Computed values

## MgSc4Al5 [#123], +3% biaxial strain parallel to (001)
optB86b-vdW results
calculated E_gap: 0.0 eV

## EuSrTi2O6 [#121], P = 4 GPa
rMS-RPBEl results
net magnetization: 0.7 μ_B/atom

## C14H10N4Se4 [#2]
r²SCAN results
remark: doubtful: it includes the strain energy of another functional's geometry
enthalpy of formation: 0.1 eV atom⁻¹

## CrPt12Zn3 [#123]
PET-OMat-S (machine-learned potential) results
average volume per atom: 15 Å³/atom

## C20H12N4S4 [#15], P = 3 GPa
DD-RSH-CAM results
calculated direct gap Eg,dir: 2.299 eV

## CaGa2S4 [I422]
r²SCAN results
remark: doubtful
effective mass of electrons: 0.43 m_0

## Hf4VC2N3 [#107]
OFR2 results
electronic density of states near the Fermi level (within about 0.2 eV): 0.419 states/eV per atom

## MgPd4Zn3 [#123]
r²SCAN results
bulk elastic modulus: 144 GPa

## CrRh2Pb [I4/mmm], on the lattice of CrRh2Sn
LDA results
electronic density of states near the Fermi level (within about 0.4 eV): 0.589 states/eV per atom
largest local spin magnetic moment μ_spin: 2.390 μB

## AgAlSe2 [P-4m2], +1.5% biaxial strain in the (001) plane
AM05 results
calculated direct gap Eg,dir: 0.679 eV
experiment: unstrained AgAlSe2 (I-42d): band gap 2.55 eV

## CaSe2 [#15]
HSE06 results
average volume per atom: 26 Å³/atom

## As2S3 (arsenic(III) sulfide) [#2], +1.5% [010] uniaxial strain, lateral dimensions fixed
rev-vdW-DF2 results
directional harmonic mean hole mass ⟨1/mh*⟩⁻¹: 1.313 m_0
strain energy: 0.337 meV/atom
tension-positive uniaxial stress: 0.372 GPa

## TaMnIr2 [#47], +0.75% biaxial strain parallel to (001)
PBEsol results
remark: not the ground state
average volume per atom: 14 Å³/atom

## MnPt4Ni5 [#83]
SevenNet-0 (machine-learned potential) results
average volume per atom: 13 Å³/atom

## SiCl3At [#31], with the lattice vectors of SiBr3At
DD-r2SCANH results
calculated E_gap: 6.8 eV

## Al6AsP5 [#8], uniaxially strained by -1% along [001]
LAK results
directional harmonic mean hole mass ⟨1/mh*⟩⁻¹: 0.404 m_0